InAl3As2P2 (Amm2), 3 + 3 superlattice / r²SCAN / V/N 22.9 Å^3/atom
CsCaBr3 (cesium calcium bromide) (P63/mmc) / GGA-PBE / length of lattice vector a 7.987 Å / unit cell dimension c 7.244 Å / ρ 3.424 g cm⁻³ / average nearest-neighbor distance 3.122 Å / avg. distance from Br to its 2 NNs 2.904 Å [measured: CsCaBr3 (Pm-3m): density 3.72 g/cm³ (Eu2+-doped)]
YAl2Si2 (P-3m1) / GGA-PBEsol / V/N 19.6 Å^3/atom [measured: volume 20.06 Å³/atom (diffraction)]
Cs2HgPbF6 (P4/mmm), 2 + 2 superlattice / SevenNet-l3i5 (machine-learned potential) / V/N 22.0 Å^3/atom
In2AlGaSb4 (R3m), 1 + 1 superlattice / PBE+D3(BJ) / K0 46 GPa
MgCdZn2S4 (P3m1), 2 + 2 superlattice / GGA-PBEsol / hole effective mass (harmonic mean over directions) 0.564 mₑ
TaNbCN (Pm) / GGA-PBEsol / V/N 11.0 Å^3/atom
H2CaCdO2Cl2 (P3m1), 2 + 2 superlattice / r2SCAN+D3(BJ) / electron band mass 0.55 mₑ
Nb4CN2 (I-4m2) / PET-OMat-S (machine-learned potential) / ΔEf -0.82 eV/atom
ThAg2 (P6/mmm) / AM05 / density of states within about 0.4 eV of the Fermi energy 0.673 states/eV per atom
FeSeS (P21212), 2 + 2 superlattice / PET-OMat-S+D3(BJ) (machine-learned potential) / ΔEf -0.57 eV/atom
Bi2S3 (bismuth sulfide), atomically thin sheet, two layers, parallel, S over Bi / r2SCAN+D3(BJ) / bilayer binding energy 0.281 J m⁻²
Co2FeSi (Fm-3m) / GGA-PBE / maximum local spin moment 2.767 Bohr magnetons [measured: ordered moment 2.6 μB (L2_1 full Heusler, for Fe, 300 K, XMCD at L2)]
ordered Zn0.5Hg0.5S (P3m1) / Stillinger-Weber (force field) / V/N 22.3 Å^3/atom
CdCl2 (cadmium chloride), atomically thin sheet, two layers, turned 180°, Cl over Cl / PBE+D3(BJ) / electron affinity χ 4.17 eV
ScGe2SbS5, atomically thin sheet, two layers, parallel, S over S / rVV10 (remark: doubtful) / electron work function 6.67 eV